First-principles data

* MnFe14Ge (space group Cmmm): r2SCAN cell volume per atom 11.9 Å³/atom
* 3R-NbSe2 (space group R3m): vdW-DF3-opt2 cell volume per atom 21.6 Å³/atom [experiment: volume 21.62 Å³/atom (diffraction)]
* TbGaO3 (space group Pnma): r2SCAN+U cell volume per atom 11.0 Å³/atom
* hcp zinc, spin-paired calculation: r2SCAN cell volume per atom 14.4 Å³/atom [experiment: Zn (P63/mmc): volume 15.21 Å³/atom (diffraction)]
* Zr4SiC2 (space group P6_3/mmc): r2SCAN cell volume per atom 16.7 Å³/atom
* V2ReC (space group P6_3/mmc): r2SCAN cell volume per atom 11.6 Å³/atom
* CaBe13 (space group Fm-3c): r2SCAN cell volume per atom 9.6 Å³/atom
* Nb2MnFe3 (space group P6_3/mmc): r2SCAN cell volume per atom 13.8 Å³/atom
* Cs3AuO (space group P63/mmc): r2SCAN cell volume per atom 37.8 Å³/atom [experiment: volume 37.49 Å³/atom (diffraction)]
* Mg2B (space group P-3m1): r2SCAN cell volume per atom 15.8 Å³/atom
* Zr3Sn (space group Pm-3m): r2SCAN cell volume per atom 22.3 Å³/atom [experiment: Zr3Sn (Pm-3n): volume 22.31 Å³/atom (diffraction)]
* Zr4CuAl (space group P-6m2): r2SCAN cell volume per atom 19.9 Å³/atom